Simulation summary

According to r2SCAN+SOC, CsScCdI6 [P312] has a calculated smallest direct gap of 2.200 eV.
According to HSE06, cubic BaSi2 (barium silicide) [P4332] (biaxially strained by +2% in the (111) plane, cell otherwise fixed) has a calculated smallest direct gap of 0.386 eV, an energy relative to the unstrained cell of 8.861 meV/atom and a mean in-plane stress, positive in tension of 2.675 GPa. When BaSi2 (Pnma) is measured, the smallest direct gap is 1.39 eV (film, 500 nm, 295 K, direct absorption edge from photocurrent spectrum).
At the r2SCAN+SOC level, triclinic Al2Cd2ZnS6 [P1] shows a calculated smallest direct gap of 2.742 eV.
At the HSE06 level, rhombohedral Ge5SSe3Te [R3m] (under an applied pressure of 1.5 GPa) shows a calculated smallest direct gap of 0.698 eV.
According to r2SCAN+rVV10, trigonal ZrAs2O6F2 [P-3m1] (under an applied pressure of 2 GPa) has a calculated smallest direct gap of 4.480 eV.
At the HSE06 level, tetragonal OsLiCsO4 [I-4] shows a calculated smallest direct gap of 2.420 eV.
At the r²SCAN level, delafossite copper(I) gallium oxide (uniaxially strained by +1.6% along [0001]) shows a calculated smallest direct gap of 2.072 eV. As measured, CuGaO2 (Pna21) has an optical gap of 1.47 eV (at an unstated temperature, by diffuse reflectance, on a powder).
At the PBEsol level, Sr3STe2 [P-3m1] shows a calculated smallest direct gap of 2.172 eV.
At the mBEEF level, tetragonal CdK3H5 [I4/mcm] shows a calculated smallest direct gap of 4.275 eV.
According to QSGW, rhombohedral AuCN (gold monocyanide) [R3m] has a calculated smallest direct gap of 6.676 eV.
According to r2SCANh+SOC, cubic cadmium peroxide ((110)-plane biaxial strain: -2.4%) has a calculated smallest direct gap of 2.895 eV, an energy relative to the unstrained cell of 7.643 meV/atom and a mean in-plane stress, positive in tension of -4.095 GPa.
According to TPSSh, monoclinic Ba4SbICl4 [Cm] (uniaxially strained by +0.5% along [010]) has a calculated smallest direct gap of 2.329 eV.